Simulation summary

AsMgNa (space group F-43m); r²SCAN; rigidity modulus 30 GPa; elastic modulus 74 GPa
F2O11Te4 (space group C2/c); r²SCAN; rigidity modulus 93 GPa; elastic modulus 225 GPa
MoNi6Sc (space group Pmm2); r²SCAN; rigidity modulus 78 GPa; elastic modulus 207 GPa
B2C2Y (space group P4/mbm); r²SCAN; rigidity modulus 131 GPa; elastic modulus 318 GPa [experiment: shear modulus 87 GPa (polycrystal), Young's modulus 207 GPa (polycrystal)]
AuCa2N (space group Cmcm); r2SCAN+rVV10; rigidity modulus 36 GPa; elastic modulus 92 GPa
CsNiCrBr6 (space group F-43m); r2SCAN+U; rigidity modulus 20 GPa; elastic modulus 51 GPa
L12 Ni3Ge (space group Pm-3m); r²SCAN; rigidity modulus 99 GPa; elastic modulus 256 GPa
GaIrSc (space group Pnma); r²SCAN; rigidity modulus 36.3 GPa; elastic modulus 101 GPa